## In3Sc5C4S4 (space group Cm, monoclinic)
PET-OMat-S (machine-learned potential) results
transverse sound velocity v_t of the polycrystalline aggregate: 3.763 km/s
elastic-constant Debye temperature T_D: 493.4 K

## AuCuSn2 (space group P1), neutral Sn-on-Cu antisite (site 1 of 3), 24-atom cell
HSE06 results
near-Fermi-level density of states (DOS, window half-width ≈ 0.4 eV): 0.331 states/eV per atom

## IrO2 (space group P42/mnm), (101) surface, 10.3 Å film
PBEsol results
surface energy γ: 1.94 J/m²

## ScNi2Ag (space group P4/mmm)
r2SCAN+rVV10 results
near-Fermi-level density of states (DOS, window half-width ≈ 0.4 eV): 0.412 states/eV per atom

## Ni4YbP2 (space group P42/mnm, tetragonal), neutral V(P), 28 atoms per supercell, pure elements as reference
r2SCAN results
formation energy E_f: 3.43 eV

## Sn3As2Se6 (space group P-3, trigonal), neutral V(Se), 33 atoms per supercell, pure elements as reference
PBEsol results
formation energy E_f: 0.93 eV

## cubic SnBaO3 (space group Pm-3m, cubic)
PBEsol results
bulk elastic modulus: 152 GPa
observed: bulk modulus 145.8 GPa (polycrystal, 95% dense, ultrasonic pulse-echo)

## AlMnF5 (space group Cmcm, orthorhombic), Ga(Al), on 1 of 6 sublattice sites
GW (G0W0 from r2SCAN) results
calculated widest gap in the density of states around E_F: 7.255 eV
calculated energy separation between the highest filled and lowest empty states: 7.255 eV

## CuRh3 (space group R-3m, rhombohedral)
r2SCAN+SOC results
remark: doubtful: it includes the strain energy of another functional's geometry
ΔH_f: 0.03 eV atom⁻¹

## Nb (space group Fd-3m), (111) surface, 15.4 Å film
vdW-DF2 results
vacuum work function: 4.56 eV
observed: Nb (bcc, Im-3m): work function 4.36 eV (single crystal, (111) face)

## Ti3HfK4S8 (space group R-3m, rhombohedral)
r2SCAN results
mass density: 3.636 g/cm3
mean nearest-neighbour distance: 2.661 Å
cell length a: 7.273 Å
c lattice constant: 21.98 Å
mean interatomic distance between hafnium and its 6 nearest neighbouring atoms: 2.556 Å
mean interatomic distance between titanium and its 6 nearest neighbouring atoms: 2.519 Å

## Y2SiSe (space group P4/mmm, tetragonal), neutral B(i), 32-atom supercell
MS-B86bl results
near-Fermi-level density of states (DOS, window half-width ≈ 0.4 eV): 0.260 states/eV per atom

## SnCoK2O4 (space group I-4, tetragonal)
TPSSh results
calculated widest gap in the density of states around E_F: 1.559 eV
calculated energy separation between the highest filled and lowest empty states: 1.559 eV
largest on-site spin moment: 2.594 μ_B

## PtMn (space group P4/mmm), Sn substituting for Pt, 1 in 16
HSE12s results
remark: doubtful: the run may have ended in a false, metastable or unconverged electronic or spin state
near-Fermi-level density of states (DOS, window half-width ≈ 0.4 eV): 0.250 states/eV per atom
largest on-site spin moment: 4.420 μ_B

## GeSiO4 (space group I41md, tetragonal), neutral V(O) (next to 2 Ge and 1 Si), 48 atoms per supercell, pure elements as reference
HSE06 results
remark: doubtful: it includes the strain energy of another functional's geometry
formation energy E_f: 5.26 eV

## La3Ag2NiGaSn2 (space group Amm2)
HSE06 results
ΔH_f: -0.59 eV atom⁻¹

## rhombohedral Bi (space group R-3m, rhombohedral), Ta(Bi), on 1 of 32 sublattice sites
r2SCAN+SOC results
remark: doubtful
near-Fermi-level density of states (DOS, window half-width ≈ 0.4 eV): 0.332 states/eV per atom

## Zr3Sr2O8 (space group C2/m, monoclinic)
LDA results
remark: doubtful: it includes the strain energy of another functional's geometry
ΔH_f: -3.76 eV atom⁻¹

## BeCuGaSe3 (space group Cm)
PET-OMAD-S+D3(BJ) (machine-learned potential) results
atomic volume: 19.2 Å³ per atom

## (101) SnGaPt4 surface (space group P4/mmm, tetragonal), 13.7 Å thick layer
PBEsol results
calculated E_g: 0.00 eV

## Pt2CaB2C (space group I4/mmm, tetragonal), neutral Pt(B), 30-atom supercell
r2SCAN results
average outward breathing displacement of the defect's nearest neighbours: 0.679 Å
largest host-atom relaxation distance: 0.679 Å

## AlLa3O (space group Pm-3m, cubic), neutral V(La), 40-atom supercell
PBEsol results
near-Fermi-level density of states (DOS, window half-width ≈ 0.4 eV): 0.690 states/eV per atom

## Sn2Pb2SeTe3 (space group R3m, rhombohedral)
PBEsol results
ΔH_f: -0.37 eV atom⁻¹

## Al2CuY (space group C2/m, monoclinic), neutral V(Al), 36 atoms per supercell, pure elements as reference
LDA results
remark: doubtful: it includes the strain energy of another functional's geometry
formation energy E_f: 2.29 eV